{"compound": "CaIrMg4", "space_group": "Pmma, orthorhombic", "system": "Fe substitutional on Ir (Fe_Ir), on 1 of 4 sublattice sites", "method": "DFT-PBEsol", "density of states within about 0.4 eV of the Fermi level [states/eV per atom]": 0.598, "spin polarisation near the Fermi level [%]": -13.28, "net spin moment of the cell [μB]": 1.725, "largest spin moment on one atom [μB]": 2.157}
{"compound": "Mg2ZrTiN4", "space_group": "P2/m", "system": "C substituting for N (next to 3 Mg, 1 Ti and 2 Zr), 1 in 16", "method": "BEEF-vdW", "calculated widest gap near the Fermi level [eV]": 0.636, "calculated gap between filled and empty levels [eV]": 0.000}
{"compound": "AlAuTi", "space_group": "F-43m, cubic", "system": "Pb substitutional on Al (Pb_Al), on 1 of 8 sublattice sites", "method": "DFT (LDA)", "calculated widest gap near the Fermi level [eV]": 0.654, "calculated gap between filled and empty levels [eV]": 0.000}
{"compound": "Se2Ta", "space_group": "R-3m, rhombohedral", "system": "two-dimensional crystal, 1-layer slab", "method": "rVV10", "work function [eV]": 4.77, "experiment": "Se2Ta (P63/mmc): work function 5.5 eV (film, 4 layers, in-situ ultraviolet photoemission)"}
{"compound": "AsRhSr", "space_group": "P6_3/mmc, hexagonal", "system": "(11-20) surface, 6.2 Å thick", "method": "DFT (r2SCAN)", "surface energy [J/m²]": 1.02}
{"compound": "Ca3Ag4Al7", "space_group": "P-1", "system": "neutral Ag-on-Al antisite (6-fold site), 28-atom cell", "method": "DFT-PBEsol", "density of states within about 0.4 eV of the Fermi level [states/eV per atom]": 0.378}
{"compound": "Y3Ag3Si2Ge", "space_group": "P-62m", "system": "(10-10) surface, 6.0 Å film", "method": "DFT (r2SCAN)", "density of states within about 0.2 eV of the Fermi level [states/eV per atom]": 0.314}
{"compound": "hexagonal Si2Ta", "method": "WC", "density of states within about 0.4 eV of the Fermi level [states/eV per atom]": 0.302}
{"compound": "NbNi8", "space_group": "I4/mmm, tetragonal", "method": "DFT (r2SCAN)", "remark": "doubtful", "formation energy [eV per atom]": -0.10}
{"compound": "Al2Ru3W", "space_group": "P4/mmm, tetragonal", "system": "(101) surface, 11.4 Å thick", "method": "TASK", "density of states within about 0.2 eV of the Fermi level [states/eV per atom]": 0.538}
{"compound": "ordered CdS0.25Se0.25Te0.5", "space_group": "P-4m2, tetragonal", "method": "DFT (r2SCAN)", "lattice constant a [Å]": 4.454, "lattice constant c [Å]": 12.49}
{"compound": "In2Ni4Sr", "space_group": "I4/mcm, tetragonal", "system": "(101) surface, 13.8 Å thick", "method": "r2SCAN+rVV10", "remark": "doubtful: it includes the strain energy of another functional's geometry", "surface energy [J/m²]": 1.39}
{"compound": "Fe2Pd9Rh", "space_group": "P4/mmm, tetragonal", "system": "neutral Pd vacancy (V_Pd) (site 1 of 4), 48-atom simulation cell", "method": "PBEsol+DMFT", "largest lasting moment of a d shell in the paramagnet [μB]": 3.033, "largest instantaneous moment of a d shell [μB]": 3.135}
{"compound": "Zr5NbC5", "space_group": "C2/m", "method": "hybrid DFT (HSE06)", "volume [Å³ per atom]": 13.6}
{"compound": "TaCrGaC", "space_group": "P-3m1", "system": "(11-20) surface, 7.5 Å film", "method": "hybrid DFT (HSE06)", "density of states within about 0.2 eV of the Fermi level [states/eV per atom]": 0.313, "spin polarisation near the Fermi level [%]": 21.59, "largest spin moment on one atom [μB]": 2.945}
{"compound": "Ca6SeTe5", "space_group": "C2/m, monoclinic", "method": "hybrid DFT (HSE06)", "volume [Å³ per atom]": 31.4}